compound, space group, lab value, method, remark, result
rock-salt CaS, -, volume = 23.03 Å³/atom (diffraction), r2SCAN+rVV10, -, cell volume per atom 22.8 Å3/atom
rutile-type ZnF2, -, "shear modulus = 39.37 GPa (rutile, 296 K, Hill average from single-crystal elastic constants, ultrasonic pulse), Poisson's ratio = 0.334 (rutile, 296 K, Hill average from single-crystal elastic constants, ultrasonic pulse), C11 = 125.5 GPa, C12 = 91.8 GPa, C13 = 83 GPa", r2SCAN+D3, -, modulus of elasticity in shear (isotropic) 35.7 GPa; orientation-averaged Young's modulus 97.5 GPa; polycrystalline Poisson's ratio ν 0.364; elastic tensor component C11 132 GPa; elastic tensor component C12 110 GPa; elastic tensor component C13 99.5 GPa
alpha-Tb, -, "shear modulus = 22.8 GPa (low reliability), Young's modulus = 55.7 GPa (300 K), Poisson's ratio = 0.255 (alpha, hcp), C11 = 68.55 GPa (295 K, measured values compiled by Hearmon), C12 = 24.32 GPa (α, hcp, single crystal, 300 K, adiabatic), C13 = 21.8 GPa (hexagonal, single crystal, 298 K)", LDA, -, modulus of elasticity in shear (isotropic) 23.7 GPa; orientation-averaged Young's modulus 60.7 GPa; polycrystalline Poisson's ratio ν 0.278; elastic tensor component C11 76.6 GPa; elastic tensor component C12 22.2 GPa; elastic tensor component C13 32.3 GPa
zinc-blende CdSe, F-43m, "band gap = 1.7 eV (sphalerite, 300 K, direct)", PBE, -, calculated E_g 0.49 eV
filled skutterudite PrFe4P12, -, -, HSE06, -, elastic tensor component C33 355 GPa; elastic tensor component C44 128 GPa; elastic tensor component C66 128 GPa
hcp Gd, -, volume = 33.10 Å³/atom (diffraction), LAK, -, cell volume per atom 35.8 Å3/atom
cadmium chloride CdCl2, "R-3m, no. 166", volume = 24.94 Å³/atom (diffraction), RPBE, it relaxed far from the starting structure, cell volume per atom 33.1 Å3/atom
A15 Mo3Si, Pm-3n, "C44 = 130 GPa (single crystal, nanoindentation)", rVV10, -, elastic tensor component C33 457 GPa; elastic tensor component C44 109 GPa; elastic tensor component C66 109 GPa